hexagonal Mn2Ni3Y (space group P6/mmm) by PBEsol -> vt (polycrystal) 3.171 km/s, θD from the mean sound velocity 435.2 K
wolframite-type MgMoO4 (space group P2/c), at 4 GPa by PBEsol -> softest optical mode frequency at q = 0 (negative if unstable) 119.9 cm^-1, relative permittivity εr (electronic contribution, averaged over directions) 4.922, long-wavelength refractive index n∞ averaged over polarisation directions 2.219 [observed: MgMoO4 (C2/m) at ambient pressure: refractive index = 1.84 (powder, at 589 nm, greatest principal value, grain immersion in white light)]
cubic Br6Cs2IrK (space group Fm-3m) by AM05 -> bulk modulus K 14 GPa
rhombohedral Ga3O8ScZn2 (space group R-3m) by SevenNet-0 (machine-learned potential) -> cell volume per atom 11.2 Å³/atom
monoclinic MoSe2Te2Ti (space group P2/m) by r2SCAN+rVV10 -> softest optical mode frequency at q = 0 (negative if unstable) 98.40 cm^-1
monoclinic Ca2Ru2Zn (space group C2/m) by PET-OMat-S (machine-learned potential) -> cell volume per atom 20.9 Å³/atom
rhombohedral AsBi4Ga3In2 (space group R3m) by vdW-DF2 -> density of states within about 0.2 eV of the Fermi energy 0.247 states/eV per atom
AgLu2AsSe2 (space group I-4m2) by LC-ωPBE -> calculated direct band gap 7.179 eV
rhombohedral lanthanum(II) bromide (space group R3m), (0001) plane strained biaxially by +2.4% by r2SCAN+D3(BJ) -> softest optical mode frequency at q = 0 (negative if unstable) 63.87 cm^-1
tetragonal Cd2CuGaSe4 (space group I-4), (110) plane strained biaxially by -3.6% by LDA -> total energy per atom referenced to zero strain 20.23 meV atom⁻¹, mean biaxial stress (tension positive) -3.723 GPa
monoclinic BrCl2F6K3 (space group C2/m) by PBEsol -> cell volume per atom 22.6 Å³/atom
BaMgCu (space group P-6m2) by r²SCAN -> cell volume per atom 31.0 Å³/atom
I8BrCl3 (space group P1) by rVV10 -> bulk modulus K 13 GPa
Al2SiS (space group I-42d) by AM05 -> harmonic mean of the directional hole effective masses 0.592 m_e
trigonal SeTaTe3Zr (space group P3m1), (0001) plane strained biaxially by +1% by HSE06+D3(BJ) (remark: without LO-TO splitting) -> maximum zone-center phonon frequency (no LO-TO splitting) 272 cm^-1
trigonal Br2Cs3I (space group P-3m1) by PBEsol -> electron band mass 0.35 m_e
trigonal BaGa2Pd2Y (space group P-3m1) by PBEsol -> density of states within about 0.2 eV of the Fermi energy 0.689 states/eV per atom, polycrystalline shear modulus in the Voigt-Reuss-Hill approximation 16.91 GPa, Young's modulus E in the Hill approximation 46.63 GPa, stiffness matrix element C11 106.2 GPa, stiffness matrix element C12 60.97 GPa, stiffness matrix element C13 49.16 GPa
tetragonal AgGa2Zr (space group P4/mmm) by r²SCAN (remark: doubtful) -> mean Fermi speed 6.802 10⁵ m/s
trigonal Ba2Rh (space group P-3m1) by PET-OMAD-S (machine-learned potential) (remark: without LO-TO splitting) -> maximum zone-center phonon frequency (no LO-TO splitting) 96 cm^-1
orthorhombic C2CoSc (space group Amm2) by r²SCAN -> cell volume per atom 10.4 Å³/atom
rhombohedral Na2O2Zn (space group R-3m) by r²SCAN -> softest optical mode frequency at q = 0 (negative if unstable) 102.0 cm^-1
tetragonal Ga2MgSb4Si (space group I-42m) by HSE06 -> calculated direct band gap 0.866 eV
orthorhombic BrGa2IS2 (space group Pmm2) by r2SCAN0 -> calculated direct band gap 2.686 eV
orthorhombic S5Ta2 (space group Cmmm) by PBEsol -> E_f -0.67 eV per atom
Al2SeSCl2 (space group P-1) by r2SCAN+D3(BJ)-ATM -> E_f -1.45 eV per atom
zinc-blende gallium(III) antimonide by PET-OMAD-S+D3(BJ) (machine-learned potential) -> cell volume per atom 27.5 Å³/atom
monoclinic Ag4CaS4Sr (space group C2/m) by PET-OMAD-S+D3(BJ) (machine-learned potential) -> softest optical mode frequency at q = 0 (negative if unstable) 46.14 cm^-1
SrSeF6 (space group C2/m) by PET-MAD-S 1.6 (machine-learned potential) (remark: doubtful: it relaxed to a cell whose proportions differ from the given one's by over 8%) -> cell volume per atom 18.1 Å³/atom
kesterite Cu2GeTe4Zn, [100] axis strained uniaxially by -2% by r²SCAN (remark: without LO-TO splitting) -> maximum zone-center phonon frequency (no LO-TO splitting) 216 cm^-1
trigonal AlAs2In3Sb2 (space group P3m1) by PET-OMat-S (machine-learned potential) -> polycrystalline shear modulus in the Voigt-Reuss-Hill approximation 19.55 GPa, Young's modulus E in the Hill approximation 50.89 GPa, stiffness matrix element C11 67.34 GPa, stiffness matrix element C12 32.37 GPa, stiffness matrix element C13 24.99 GPa, stiffness matrix element C33 86.98 GPa
orthorhombic manganous oxide (space group Cmc21), (001) plane strained biaxially by -1% by PBEsol+DMFT -> largest long-lived d-shell local moment in the paramagnetic state 4.814 μB, maximum instantaneous local moment of a d shell 4.832 μB
PbMgSe2 (space group R3m) by LDA -> harmonic mean of the directional hole effective masses 0.773 m_e